Compound & Symmetry & System & Method & Result & measured \\
\hline
3R-MoS2 & R3m & -3% biaxial strain in the (0001) plane, other dimensions held & GLLB-SC & calculated direct band gap 2.439 eV & - \\
GaAlN2 & I41/amd & - & DFT (PBEsol) & calculated direct band gap 2.203 eV & - \\
tetragonal Pb$_4$SnSe$_5$ & I4/mmm & (001) plane strained biaxially by -1% & HSE06 hybrid DFT & calculated direct band gap 0.379 eV & - \\
cubic Ba$_2$HfZrO$_6$ & Fm-3m & - & PBE0 & calculated direct band gap 5.644 eV & - \\
hexagonal Be$_2$InN$_2$Cl & P-6m2 & - & GW (G₀W₀@LDA) & calculated direct band gap 2.510 eV & - \\
orthorhombic PAsO$_4$ & Pnma & (100) plane strained biaxially by -1% & HSE06@PBE & calculated direct band gap 6.523 eV & - \\
BiNaCs2F6 & Fm-3m & - & r2SCAN meta-GGA & calculated direct band gap 5.803 eV & - \\
monoclinic Sc$_2$InN$_3$ & C2/m & shear strain of +1.8% between the [010] and [001] directions & HSE06 hybrid DFT & calculated direct band gap 2.932 eV & - \\
Ga6Al2NP7 & Pm & +1.6% biaxial strain in the (100) plane & PBE+D3(BJ) & calculated direct band gap 0.744 eV & - \\
orthorhombic PVO$_4$ & Cmcm & ↑↓↑↓ spin stacking of (001) planes & HSE06 hybrid DFT & calculated direct band gap 3.443 eV; largest atomic spin magnetic moment 1.869 Bohr magnetons & PVO4 (Cmcm): ordered moment 0.8 μB (for V, at 2 K, by neutron diffraction, on a powder) \\
rhombohedral Hf$_4$S$_7$Se & R3m & - & HSEsol & calculated direct band gap 1.221 eV & - \\
Sr6N2PSb & P4/mmm & - & HSE06@PBE & calculated direct band gap 1.323 eV & - \\
PbSe & - & nanosheet & GLLB-SC & calculated direct band gap 2.226 eV & - \\
rhombohedral NaNbO$_3$ & R3m & - & GLLB-SC & calculated direct band gap 5.521 eV & NaNbO3 (Pbcm): smallest direct gap 4.45 eV (295 K, spectroscopic ellipsometry) \\
monoclinic HfZrO$_4$ & Pc & (001) plane strained biaxially by -0.8% & r2SCAN meta-GGA & calculated direct band gap 4.722 eV & - \\
rhombohedral Na$_2$FBr & R-3m & cell parameters taken from Na$_2$FCl & HSE06@PBE & calculated direct band gap 4.327 eV & - \\
monoclinic PtBrCl & Cc & (010) plane strained biaxially by +1% & HSE06@PBE & calculated direct band gap 2.540 eV & - \\
InGaAlAs3 & P3m1 & - & HSE06 hybrid DFT & calculated direct band gap 0.776 eV & - \\
tetragonal TlNaCl$_2$ & P4/mmm & - & HSE06@PBE & calculated direct band gap 4.158 eV & - \\
cristobalite-type BPO$_4$ & - & under uniaxial strain of +0.5% in the [100] direction & GW (G₀W₀@PBEsol) & calculated direct band gap 10.81 eV & - \\
KAlO2 & Fd-3m & - & GW (G₀W₀@PBE) & calculated direct band gap 5.277 eV & - \\
In2PAs & I-42d & +1.6% biaxial strain in the (100) plane & TASK & calculated direct band gap 1.055 eV & - \\
scheelite-type CaZnF$_4$ & - & - & DFT (PBE) & calculated direct band gap 5.103 eV & - \\
SrCaPI & Pmm2 & at 4.5 GPa & HSE06 hybrid DFT & calculated direct band gap 1.898 eV & - \\
zinc-blende AlSb & - & (001) plane strained biaxially by -3% & B3PW91 & calculated direct band gap 3.042 eV & unstrained AlSb (zincblende, F-43m): smallest direct gap 2.32 eV (77 K, optical) \\
trigonal CaZn$_3$O$_4$ & P3m1 & - & HSE06@PBE & calculated direct band gap 2.853 eV & - \\
zinc-blende ZnO & - & - & DFT (PBE) & calculated direct band gap 0.658 eV & band gap 3.27 eV (zinc blende) \\
YScO3 & R32 & - & GW (G₀W₀@PBE) & calculated direct band gap 6.437 eV & - \\
rutile NiF$_2$ & - & - & r2SCANh & calculated direct band gap 5.021 eV; largest atomic spin magnetic moment 1.776 Bohr magnetons & band gap 9.0 eV, ordered moment 2 μB (rutile, for Ni) \\
tetragonal Ba$_2$GaTaO$_6$ & P4/mmm & - & DFT (PBE) & calculated direct band gap 1.776 eV & - \\
tetragonal Zn$_4$SSe$_2$Te & I-4 & +2.25% [100] uniaxial strain, lateral dimensions fixed & HSE06@PBE & calculated direct band gap 1.950 eV & - \\
monoclinic Li$_5$AgCl$_6$ & C2/m & (010) plane strained biaxially by +2% & HSE06@PBE & calculated direct band gap 5.309 eV & - \\